At the HSE06 level, Li substituting for Sn (next to 3 S and 3 Te) in Pb4Sn2S3Te3 [P3m1] (1 in 6) (remark: doubtful) shows a M_tot per cell of 0.500 μ_B and a max. atomic spin moment ms of 0.030 μ_B.
According to HSE06, a neutral Ga-on-Sn antisite in Mg5GaSn [P4/mmm] (28-atom cell) has a density of electronic states g(E) within roughly 0.4 eV on either side of the Fermi level of 0.253 states/eV per atom.
In experiments on Mn3Si (Fm-3m), the volume is 11.67 Å³/atom (diffraction). At the r²SCAN level, Mn3Si [Fm-3m] (remark: doubtful: the cells may be in different spin or electronic states, so their differences needn't come from the stated change) shows an atomic volume of 10.8 A^3/atom.
According to HSE06, trigonal Sr₃TaGa₂O₉ [P3̄m1, No. 164] has a density of electronic states g(E) within roughly 0.4 eV on either side of the Fermi level of 0.348 states/eV per atom.